First-principles data

formula, symmetry, case, theory, volume [Å^3/atom], expt.
monoclinic YMnTe3, C2/m, -, r²SCAN+rVV10, 28, -
RbSmGaH7, P2/c, -, DFT (r2SCAN), 13, -
orthorhombic Ti4MoNi3, Cmcm, -, DFT (PBEsol), 14, -
tetragonal GaAlI4, I4_1/a, -, hybrid DFT (HSE06), 53, -
orthorhombic Ba2CrNb4O9, Pmmm, -, DFT (r2SCAN), 13, -
monoclinic PdS2, C2/m, ISPIN = 1, r²SCAN+rVV10, 18, PdS2 (Pbca): volume = 18.99 Å³/atom (diffraction)
orthorhombic ZrMnFe, Imma, -, DFT (r2SCAN), 15, -
hexagonal LiMnPd2, P-6m2, -, DFT (r2SCAN), 15, -
rhombohedral Mg4AgSb3, R3m, -, r²SCAN+rVV10, 25, -
AlSi3, Pmma, -, DFT (r2SCAN), 19, -
InTaO, C2/m, -, DFT (r2SCAN), 17, -
monoclinic SrRuO3(O2), C2/m, -, DFT (r2SCAN), 15, -
cubic KSbF6, Fm-3m, -, DFT (r2SCAN), 23, -
tetragonal Mg2MnH7, P4_2nm, -, DFT (r2SCAN), 7, -
monoclinic Ta2NiO4Se2, C2/m, -, r²SCAN+rVV10, 17, -
tetragonal Mg2VRh5B2, P4/mbm, -, DFT (r2SCAN), 13, -
cubic NaBiHg4Se3, P-43m, -, r²SCAN+rVV10, 30, -
SnSb4Se4, P-3m1, -, optB86b-vdW, 28, -
orthorhombic BiCo2GaO5, Cmcm, -, r²SCAN+U+rVV10, 11, -
Sr3WTe5, Pmmm, -, DFT (r2SCAN), 34, -
cubic Ni7Zn, Fm-3m, -, DFT (PBEsol), 11, -
trigonal Ba2La4Al3Ti2WO18, P-3, -, hybrid DFT (HSE06), 12, -
orthorhombic Ba3Zn3N4, Pmmn, -, DFT (r2SCAN), 20, -
orthorhombic NiTi2V2N3, Pmmn, -, DFT (r2SCAN), 10, -